Computed values

r²SCAN gives CoF3 [C2/c] a magnetization M of 0.00 μB/atom.
r2SCAN+rVV10 predicts that Sn6As2Te3 [R-3m] has a mean atomic volume of 28.6 Å³ per atom.
r²SCAN predicts that N4 Th1 Ti2 [#62] has an E_f of -1.67 eV per atom.
G0W0@r2SCAN, before the exciton predicts that monoclinic Li2ZrO3 [#15] has a one-shot GW bandgap before subtracting the exciton binding energy of 6.31 eV.
Experiment gives SmAlO3 (Pnma) a volume of 10.46 Å³/atom (diffraction). PBE predicts that rhombohedral SmAlO3 has a mean atomic volume of 10.7 Å³ per atom.
r2SCAN+rVV10 gives CdPtCl6 [R-3] a G-modulus of 19 GPa and a modulus of elasticity in tension of 49 GPa.
PBE disordered spins, mean field gives Heusler Co2TiGe (transition: Curie) a mean-field Curie temperature from disordered local moments of 453 K.
Measurements on CaSO4 (anhydrite, Cmcm) find a formation enthalpy of -342.4 kcal/mol (298 K). HSE06 gives CaSO4 [I41/a] an E_f of -2.23 eV per atom.
r²SCAN gives Na2 O6 Sn1 Te1 [#163] a mass per unit volume of 4.88 g/cc, a ΔE vs. competing phases of 33 meV atom⁻¹ and a cohesion energy of 4.12 eV per atom.
HSE06+D3 predicts that Ca1 Mn2 P2 [#164] has a theoretical E_g of 0.87 eV.
r²SCAN predicts that Pd3 Sb1 [#82] has a mean atomic volume of 17.0 Å³ per atom.
HSE06+D3 gives I3 Kr1 Mo1 [#194] a largest atom-resolved magnetic moment of 2.18 Bohr magnetons and a magnetization of 0.00 T.
HSE06 predicts that Na8 O6 Zr1 [#148] has a theoretical direct gap E_g^dir of 4.47 eV.
r²SCAN gives CaAlOsO5 [C2/c] a magnetization M of 0.00 μB/atom.
r²SCAN predicts that Ba3SrCuO5 [Pmmn] has a mean atomic volume of 18.0 Å³ per atom.
HSE06 predicts that Ca2 Cu1 Sb3 Zn2 [#194] has a theoretical E_g of 0.24 eV.
r²SCAN predicts that Ar4 Cs1 K1 Se1 [#187] has a mass per unit volume of 2.67 g/cc, a ΔE vs. competing phases of 168 meV atom⁻¹ and a cohesion energy of 0.99 eV per atom.
r²SCAN predicts that Cr2 Cu1 Mn2 Se6 [#148] has a largest atom-resolved magnetic moment of 4.22 Bohr magnetons, a magnetization of 0.81 T, an absolute spin polarisation at the Fermi level of 100 % and an energy by which FM order is favored over the best competing order of 39 meV per magnetic atom.
r²SCAN predicts that CaFeON [C2] has an E_f of -1.42 eV per atom.
r2SCAN+rVV10 gives Na1 O6 Se2 Tl3 [#164] an E_f of -1.09 eV per atom.
r²SCAN gives C1 Cr3 N1 [#63] a largest atom-resolved magnetic moment of 1.59 Bohr magnetons, a magnetization of 0.00 T and an absolute spin polarisation at the Fermi level of 0.0 %.
LDA gives Al2 Ni2 Si1 [#164] a magnetization M of 0.00 μB/atom.
DD-RSH-CAM with spin-orbit coupling gives Br1 I1 In2 [#38] a theoretical E_g^dir − E_g (DD-RSH-CAM) of 0.23 eV.
r2SCAN+U+rVV10 gives CoVO4 [C2/m] a mass per unit volume of 4.57 g/cc and a ΔE vs. competing phases of 40 meV atom⁻¹.
HSE06 predicts that As1 B2 P1 [#122] has a theoretical direct gap E_g^dir of 2.05 eV, a mass per unit volume of 4.23 g/cc and a ΔE vs. competing phases of 16 meV atom⁻¹.
diffusion Monte Carlo on cohesion (with LDA's fixed nodes) gives Al1 Li2 Na3 O8 Si2 [#64] an atomisation energy per atom calculated with diffusion QMC of 5.22 eV per atom.
r2SCAN+rVV10 predicts that K4AgInTe4 [I222] has a magnetization M of 0.00 μB/atom.
As measured, Cd1 Hg1 O2 (C2/m) has a volume of 15.04 Å³/atom (diffraction). r2SCANh gives Cd1 Hg1 O2 [#12] a mean atomic volume of 16.1 Å³ per atom.
r2SCAN+rVV10, Reuss's bound at 300 K predicts that Cs2ZnPdF6 [Fm-3m] has a r2SCAN Reuss-averaged bulk modulus at room temperature of 75 GPa.
r²SCAN predicts that Al5 Co1 Sc1 [#123] has a bulk modulus K of 109 GPa.
r2SCAN+rVV10 predicts that Rb2(OH)2·H2O [#101] has an E_f of -1.29 eV per atom.
r2SCAN+rVV10 gives Cl6 Ti1 V2 [#15] an E_f of -1.76 eV per atom.